Computed values

Calculations on WLiRbO4 (I-4) (-1.2% uniaxial strain along [001]) with r2SCAN0 yield a computed Eg^dir of 7.615 eV, an E_strained − E_unstrained of 0.201 meV atom⁻¹ and a uniaxial tensile stress (negative in compression) of -0.305 GPa. With DFT-PBEsol, we obtain for GaCuSrN (P4/nmm) a room-temperature resistivity of 25.5 μΩ cm. Calculations on KCsH2O2 (P1) with HSE06+BSE yield a refractive index n at 589 nm with electron-hole interaction of 1.754. Calculations on FeCo2Ga (Fm-3m) (+0.8% biaxial strain in the (001) plane) with DFT (r2SCAN) yield a volume of 11.5 Å3/atom. Measurements on unstrained FeCo2Ga (Fm-3m) find a volume of 11.80 Å³/atom (diffraction). Calculations on InGa2N3 (I-4m2) with DFT-PBEsol (remark: without LO-TO splitting) yield a highest optical phonon frequency at Γ of 643 cm^-1. Calculations on In2MgCl4 (C2/m) with r2SCAN+rVV10 (remark: without LO-TO splitting) yield a highest optical phonon frequency at Γ of 300 cm^-1. With hybrid DFT (HSE06), we obtain for Cu2HgGeS2Te2 (C2) an enthalpy of formation of -0.30 eV atom⁻¹. With DFT (r2SCAN), we obtain for MgZn2PBr3 (Pm) a computed Eg^dir of 2.374 eV. With WC, we obtain for InSc2LuN (P4/mmm) a volume of 18.1 Å3/atom. With WC, we obtain for CuLaO2 (P63/mmc) a bulk modulus B of 115 GPa. Experiment gives CuLaO2 (delafossite, R-3m) a bulk modulus of 154 GPa (powder, 298 K, 3rd-order Birch-Murnaghan fit, high-pressure XRD). With DFT-PBEsol, we obtain for ZrLa2CaO6 (R3) a volume of 14.7 Å3/atom. Calculations on SnS2 (P21) with DFT (r2SCAN) yield a volume of 30.0 Å3/atom. With DFT (r2SCAN), we obtain for VScO4 (P2/c) (-2.4% uniaxial strain along [010], other dimensions held) a computed band gap Eg of 2.20 eV. Experiment gives unstrained VScO4 (I41/amd) an optical gap of 3.49 eV (77 K, lowest band of the luminescence excitation spectrum). Calculations on PbAg2MgSe4 (I-42m) with TASK yield a computed band gap Eg of 0.00 eV. Calculations on CdHg2ZnS4 (Cm) (-1.5% uniaxial strain along [100]) with hybrid DFT (HSE06) yield a lattice parameter a of 13.39 angstrom, a cell length b of 4.089 angstrom, a lattice constant c of 7.131 angstrom, a crystal density of 6.099 g/cm³, a mean nearest-neighbor separation of 2.447 angstrom and a shortest center-to-vertex distance in the Cd coordination polyhedron of 2.518 angstrom. Calculations on GaTaHf (P4/nmm) with DFT (r2SCAN) yield a highest phonon frequency at q = 0 for the cell used in the calculation of 227.7 cm^-1. Calculations on Pb2Ge3SeTe4 (Imm2) with r2SCAN+rVV10 yield a volume of 29.6 Å3/atom. Calculations on Ni5GeSi (P4/mmm) with DFT-PBEsol yield a volume of 11.4 Å3/atom. Calculations on Zn3Sr2BaO6 (C2) (at 6 GPa) with DFT-PBEsol yield a volume of 14.6 Å3/atom. With hybrid DFT (HSE06), we obtain for AgScSnO4 (I-4) (remark: doubtful) a hole effective mass (harmonic mean over directions) of 4.109 m_e. With r2SCAN+D3(BJ)-ATM, we obtain for pyrochlore-type Sc2Si2O7 (-1% biaxial strain in the (111) plane) an E_strained − E_unstrained of 2.969 meV atom⁻¹ and an average in-plane stress (tensile positive) of -5.335 GPa. Calculations on MoSiGe (P3212) with HISS yield a computed band gap Eg of 0.63 eV. With DFT (r2SCAN), we obtain for AgLuO (P4/nmm) a lowest Γ-point phonon frequency excluding acoustic modes (imaginary reported as negative) of 39.00 cm^-1. Calculations on Al3YO6 (R3) (+1.5% uniaxial strain along [0001]) with WC yield an E_strained − E_unstrained of 1.816 meV atom⁻¹ and a uniaxial tensile stress (negative in compression) of 4.001 GPa.